At the HSE06 level, BaGaPdSr (R3m, #160) (under 2 GPa) shows a mean atomic volume of 34 A^3/atom.

At the PET-OMAD-S (machine-learned potential) level, HfP₂Zr₃ (I4mm, #107) shows a mean atomic volume of 18 A^3/atom.

At the HSE06 level, Cd₄Mg₂S₃Se₃ (Cm, #8) shows a mean atomic volume of 21 A^3/atom.

According to LDA, Mg2GeSiSb4 (I-4) has a mean atomic volume of 30 A^3/atom.

At the vdW-DF-cx level, Hg₂PbSe₅Zn₂ (I4̄m2, #119) shows a mean atomic volume of 28 A^3/atom.

At the PBEsol level, As₂O₂Sr₂Te₃ (C2/m, #12) shows a mean atomic volume of 24 A^3/atom.

At the SevenNet-l3i5 (machine-learned potential) level, Rb3Br2Cl (Cmcm) shows a mean atomic volume of 42 A^3/atom.

According to PBEsol, Pd5GeSi4 (P4/mmm) has a mean atomic volume of 14 A^3/atom.

According to AM05, L10 AgPd (P4/mmm) (1 + 1 superlattice) has a mean atomic volume of 16 A^3/atom.

According to HSE06, YNb2Ru3 (P4/mmm) has a mean atomic volume of 17 A^3/atom.

According to PBEsol, MgNi₂Si₂Y (P3̄m1, #164) has a mean atomic volume of 15 A^3/atom.

According to MACE-MPA-0+D3(BJ) (machine-learned potential), Ba₃O₉Sc₄ (R3̄, #148) has a mean atomic volume of 15 A^3/atom.

At the LDA level, ZnPbTe2 (P-4m2) shows a mean atomic volume of 35 A^3/atom.

At the LDA level, InNi₃ (I4/mmm, #139) shows a mean atomic volume of 12 A^3/atom.

According to r²SCAN+rVV10, MnNi₁₀Sn (C2/m, #12) has a mean atomic volume of 11 A^3/atom.

At the AM05 level, chalcopyrite As₂CdGe (-1.5% strain applied along the [110] axis) shows a mean atomic volume of 25 A^3/atom.

In experiments on unstrained Nb (Im-3m), the volume is 18.07 Å³/atom (diffraction). According to PBEsol, ω-Nb (P6/mmm) (+1.5% uniaxial strain along [1-100]) has a mean atomic volume of 18 A^3/atom.

At the LDA level, CaCuN (P4₂/mmc, #131) shows a mean atomic volume of 14 A^3/atom.

At the PET-OMAD-S (machine-learned potential) level, CaMgO₂ (R3m, #160) (under 4 GPa) shows a mean atomic volume of 14 A^3/atom.

At the r2SCAN level, AsNi₂PRh₂ (P4mm, #99) shows a mean atomic volume of 12 A^3/atom.

At the vdW-DF3-opt2 level, Au₂BrCs₃ (Immm, #71) (under 1 GPa) shows a mean atomic volume of 43 A^3/atom.

According to r2SCAN, Be₂Hg₅Te₇ (R3m, #160) has a mean atomic volume of 32 A^3/atom.

According to MACE-MPA-0 (machine-learned potential), HgZn4Te5 (R3m) (+1.5% uniaxial strain along [1-100]) has a mean atomic volume of 31 A^3/atom.

When AlCu2Ti (Fm-3m) is measured, the volume is 13.66 Å³/atom (diffraction). According to r2SCAN, AlCu₂Ti (P4/nmm, #129) has a mean atomic volume of 14 A^3/atom.

At the PBEsol level, B₃NP₂ (Imm2, #44) (+3.6% strain applied along the [001] axis) shows a mean atomic volume of 10 A^3/atom.

At the BEEF-vdW level, Pb3CdTe4 (Cmmm) shows a mean atomic volume of 35 A^3/atom.

According to MACE-MPA-0 (machine-learned potential), La4Pb3GeO4 (I4mm) has a mean atomic volume of 23 A^3/atom.

As measured, O4SiZr (I41/a) has a volume of 10.09 Å³/atom (diffraction). According to PET-OMat-S (machine-learned potential), reidite (O₄SiZr) has a mean atomic volume of 10 A^3/atom.

According to r²SCAN+rVV10, Hg₄Se₄SnTe (R3m, #160) (remark: doubtful: two programs disagree under rVV10) has a mean atomic volume of 25 A^3/atom.

According to MACE-MPA-0 (machine-learned potential), CaLa₂O₆Ti (R3̄, #148) has a mean atomic volume of 14 A^3/atom.

At the PBEsol level, Rb2LuGaCl6 (R-3) shows a mean atomic volume of 30 A^3/atom.

According to r2SCAN, GaInMgO₄ (R3m, #160) has a mean atomic volume of 12 A^3/atom.